DFT results

Al₄S₄TeSe (No. 8), (100)-plane biaxial strain: -4.5%, cell clamped out of plane by HSEsol → theoretical smallest direct gap 1.602 eV
KGaO₂ (No. 164) by HSE → theoretical smallest direct gap 5.283 eV
In5AlP6 (Pmm2), on the lattice of In5AlAs6 by r²SCAN0 → theoretical smallest direct gap 1.874 eV
tetragonal BaTiO₃, ε_biax = -0.8% in the (110) plane by HISS+SOC → theoretical smallest direct gap 4.368 eV [expt.: unstrained BaTiO3 (P4mm): smallest direct gap 3.05 eV (298 K, optical absorption)]
ZnAlAsS (No. 160), ε_biax = -1.2% in the (0001) plane by LC-ωPBE → theoretical smallest direct gap 6.989 eV
ordered Mg₀.₄Zn₀.₆S (No. 139) by B3PW91 → theoretical smallest direct gap 2.559 eV
ScGa₂AlN₄ (No. 65) by HSE → theoretical smallest direct gap 1.787 eV
Ba₂V₂O₇ (No. 12) by HSE → theoretical smallest direct gap 4.997 eV [expt.: Ba2V2O7 (P-1): band gap 3.09 eV (powder, UV-visible absorption edge)]
ZrMo₂O₈ (No. 15), [100] axis strained uniaxially by +2% by GW (G0W0 from r²SCAN) → theoretical smallest direct gap 4.678 eV
Cs2TiF6 (P-3m1), on the lattice of Cs2HfF6 by revPBE0+SOC → theoretical smallest direct gap 8.030 eV
LaZrTaO₆ (No. 163) by GW (G0W0 from r²SCAN) → theoretical smallest direct gap 6.365 eV
wurtzite CdSe (P63mc), -1.5% uniaxial strain along [11-20] by HSE → theoretical smallest direct gap 1.514 eV [expt.: unstrained CdSe (P63mc): band gap 1.7 eV (300 K)]
CsTaO₃ (No. 65) by B3LYP → theoretical smallest direct gap 4.052 eV
Sr2AuO2Br (R-3m), on the lattice of Sr2AuO2Cl by HSE → theoretical smallest direct gap 3.648 eV
CuCN (No. 183), lattice fixed to that of AuCN by evGW0@r²SCAN → theoretical smallest direct gap 2.872 eV
MgAl2Se4 (P-42m) by GGA-PBEsol → theoretical smallest direct gap 2.166 eV
wurtzite AlN (No. 186), strained +1.12% in shear between [0001] and [112̄0] by r²SCAN → theoretical smallest direct gap 4.872 eV [expt.: unstrained AlN (2H, P63mc): band gap 6.2 eV (300 K)]
CdIn2GeSbAs3 (Cm), -1.5% uniaxial strain along [010] by HSE → theoretical smallest direct gap 0.300 eV
Sr₄SnPbO₈ (No. 12) by GGA-PBEsol → theoretical smallest direct gap 2.190 eV
NaLi₂N (No. 119) by CAM-B3LYP → theoretical smallest direct gap 3.812 eV
ZrO2 (P42/nmc), -2% biaxial strain in the (100) plane by HSE → theoretical smallest direct gap 5.723 eV [expt.: ZrO2 (tetragonal, P42/nmc): smallest direct gap 5.87 eV (film, nanostructure, 5 nm layers in Al2O3 nanolaminate, Al2O3 absorption subtracted, optical transmission and reflection)]
ordered Ge₀.₂₅Si₀.₇₅ (No. 63), ε_biax = -0.75% in the (001) plane by HSE → theoretical smallest direct gap 1.158 eV
Ba2AuP (R3m) by GW (G0W0 from r²SCAN) → theoretical smallest direct gap 1.454 eV
Cd₄Hg₂SSe₅ (No. 156) by r²SCAN → theoretical smallest direct gap 0.311 eV